Hf3ZrPt4Ge4 [P-43m] was studied in PET-OMat-S (machine-learned potential), where its V/N equals 19.7 Å3/atom. The (11-20) facet of ordered Ga0.5Al0.5Sb [P3m1] (thickness t = 11.0 Å) was studied in PBE0@PBE, where its valence band maximum below the vacuum level equals 5.47 eV. The (111) surface of L12 PdAu3 [Pm-3m] (9.3 Å film) was studied in EAM (force field), where its surface energy equals 1.05 J/m2. A free-standing 2D crystal of molybdenum diselenide was studied in DFT-PBE, where its valence band maximum below the vacuum level equals 5.29 eV. A neutral Mn vacancy in MnVO4 [Cmmm] (24-atom cell) was studied in DFT-PBEsol, where its mean radial displacement of the defect's first coordination shell (positive outward) equals 0.147 Å and its largest displacement of a host atom equals 0.263 Å. Within DFT (r2SCAN), a neutral Ge vacancy in a sheet of GeBi2Te4 (under +1% of biaxial strain in its plane, 28-atom cell, from the pure elements) (remark: doubtful: it includes the strain energy of another functional's geometry) is found to have a ΔE_f of 1.20 eV. Within DFT-PBEsol, the (10-10) facet of Sn3SSe2 [P-3m1] (thickness t = 7.2 Å) is found to have a theoretical E_g of 0.63 eV. Within DFT (r2SCAN), Ni3Sn4 [C2/m] is found to have a heat of formation of -0.18 eV atom⁻¹. When it is measured, the formation enthalpy is -168 kJ/mol. Within GW (G0W0 from PBE), zinc blende aluminum phosphide [F-43m] is found to have a theoretical E_g of 2.24 eV. When it is measured, the band gap is 2.45 eV (300 K, indirect). Within DFT-PBEsol, the (110) surface of Ni3Al4 [C2/m] (10.9 Å film) is found to have a surface energy of 1.72 J/m2. TaNS [P4/nmm] was studied in DFT-PBEsol (remark: doubtful: the gap is so narrow that the bands may be crossed or inverted), where its theoretical E_g equals 0.06 eV. The (11-20) facet of ordered In0.2Ga0.6Al0.2P [R3m] (thickness t = 5.9 Å) was studied in DFT-PBEsol, where its E_vac − E_CBM equals 5.02 eV. The (11-20) facet of SiTiN2 [R-3m] (thickness t = 4.2 Å) was studied in DFT (LDA), where its theoretical E_g equals 0.00 eV. Within DFT-PBEsol, the (010) surface of Hf2Ta3C5 [Immm] (9.0 Å film) is found to have an avg. NN distance r_NN of 2.166 Å, a separation of the film's two opposite outermost atomic planes of 6.871 Å and a shortest interatomic contact of 2.041 Å. The (100) facet of ordered K0.4Na0.6Cl [I4/mmm] (thickness t = 8.4 Å) was studied in r²SCAN0+D4, where its theoretical E_g equals 6.76 eV. LuGe2NbO8 [I-4m2] was studied in DFT (r2SCAN), where its B_0 equals 206 GPa. Within SevenNet-l3i5 (machine-learned potential), the (11-20) facet of zinc germanium nitride [P3m1] (thickness t = 4.8 Å) is found to have a surface energy of 1.18 J/m2. Within DFT (r2SCAN), a sheet of WMoS3Se (remark: doubtful) is found to have an E_vac − E_CBM of 4.27 eV. Within MACE-MPA-0 (machine-learned potential), substitutional chlorine on the sulfur site (ClS) in Mg3SSeTe [Imm2] (1-in-5 replacement) is found to have a substitution energy of 0.28 eV. Within PET-OMat-S (machine-learned potential), ordered Ge0.25Si0.75 [Cmcm] is found to have a V/N of 21.1 Å3/atom. Within DFT (LDA), the (11-20) surface of delta-WN [P-6m2] (7.1 Å film) is found to have an avg. NN distance r_NN of 2.101 Å, a separation of the film's two opposite outermost atomic planes of 5.483 Å and a shortest interatomic contact of 2.056 Å. Within r²SCAN+D3(BJ), a free-standing 2D crystal of ordered Sb2S0.5Se1.5Te [Cm] (1-layer-thick film) is found to have an avg. NN distance r_NN of 2.839 Å, a z_max − z_min of the atomic positions of 7.002 Å, a length of lattice vector a of 4.075 Å and a b of 7.060 Å. The (11-20) facet of silicon dicarbide [P-3m1] (thickness t = 8.7 Å) was studied in DFT-PBEsol, where its surface energy equals 1.88 J/m2. Within MACE-MPA-0 (machine-learned potential), V2NbBC2 [P3m1] is found to have a polycrystalline shear modulus in the Voigt-Reuss-Hill approximation of 168.2 GPa, an E_Hill of 424.5 GPa, an ω_max(Γ) of the simulation cell of 619.4 cm-1 and a formation energy referenced to the P-3m1 phases of V2NbC3 and V2NbB3 of -2.200 meV atom⁻¹.